Computed values

| crystal | symmetry | system | lab value | functional | remark | volume [Å³/atom] |
|---|---|---|---|---|---|---|
| Li9BiSb2 | Immm, #71 | ε_biax = +1.5% in the (001) plane | - | DFT (r2SCAN) | - | 18.4 |
| YPd2Sn2 | I4/mmm | - | - | DFT (PBEsol) | - | 21.4 |
| CsHN2MoO9 | P2_1/c, #14 | - | - | DFT (PBEsol) | - | 16.6 |
| ZrNi4S4 | I-42m | - | - | HSE12 | - | 16.5 |
| AlB2N2As | Fmm2, #42 | - | - | rev-vdW-DF2 | - | 11.9 |
| TiNb15 | Pm-3m, #221 | ε_biax = +0.8% in the (110) plane | - | DFT (r2SCAN) | - | 18.0 |
| Ge3Se2S | Amm2, #38 | - | - | rev-vdW-DF2 | - | 23.1 |
| β-cristobalite SiO2 | I-42d, #122 | - | SiO2 (P3221): volume 12.56 Å³/atom (diffraction) | revPBE0 | - | 15.7 |
| Ce2PdIn8 | P4/mmm, #123 | uniaxial strain ∥ [100]: -3% | - | DFT (PBEsol) | - | 23.3 |
| C4H9NO2Se | P-1, #2 | uniaxial strain ∥ [010]: -1% | - | r2SCAN+D3(BJ) | - | 8.8 |
| hexagonal close-packed Ar | - | - | - | rVV10 | - | 34.3 |
| HfPd8 | I4/mmm, #139 | - | - | MS-B86bl | - | 15.2 |
| NiRu | Pm-3m, #221 | - | - | DFT (PBEsol) | - | 11.9 |
| BaNi3O4 | Cmmm, #65 | - | - | DFT (r2SCAN) | not the ground state | 14.6 |
| RbAg3I6 | Cmmm, #65 | pressure: 6 GPa | - | PET-OMAD-S (machine-learned potential) | - | 29.6 |
| Al7AsSb6 | I-4m2, #119 | - | - | hybrid DFT (HSE06) | - | 28.4 |
| ScLaSe3 | P2_1/m, #11 | - | - | hybrid DFT (HSE06) | - | 27.3 |
| BaCaNH | P6_3mc, #186 | uniaxial strain ∥ [0001]: +1.2% | - | hybrid DFT (HSE06) | - | 19.5 |
| MnCo2Ge | Fm-3m | +2% biaxial strain in the (111) plane | - | hybrid DFT (HSE06) | - | 12.2 |
| Ba2Ag4Sn2SeS5Te2 | P1, #1 | - | - | DFT (PBEsol) | - | 26.8 |
| Ta2WSi2C5 | P3m1, #156 | - | - | PET-OMat-S (machine-learned potential) | - | 12.5 |
| C8H26Al2N4 | P-1, #2 | pressure: 3 GPa | - | r2SCAN+D3(BJ) | - | 6.9 |
| SrMoS3 | Pm-3m, #221 | pressure: 4.5 GPa | - | DFT-LDA | - | 19.8 |
| LiYbTe2 | Imma, #74 | - | - | PET-OMat-S (machine-learned potential) | - | 27.8 |
| In5BP6 | C2/m | at 5 GPa | - | DFT (PBEsol) | - | 18.1 |
| FeCuSi | Cmcm, #63 | pressure: 16 GPa | - | DFT (PBEsol) | - | 10.3 |
| SrPdBi2O6 | R3, #146 | - | - | MACE-MPA-0 (machine-learned potential) | - | 15.5 |
| Ta2MnPd9 | P4/mmm, #123 | - | - | DFT (r2SCAN) | - | 15.1 |
| TiBi2AlO6 | R3, #146 | - | - | MACE-MPA-0 (machine-learned potential) | - | 12.1 |
| ordered LiCd0.5Mg0.5 | F-43m, #216 | - | - | PET-OMAD-S (machine-learned potential) | - | 18.7 |
| IrPtNi4Al6 | I4mm, #107 | - | - | DFT (r2SCAN) | - | 12.6 |
| MnFe4Co4Ni | P4mm, #99 | uniaxial strain ∥ [110]: +3% | - | DFT (PBEsol) | - | 10.6 |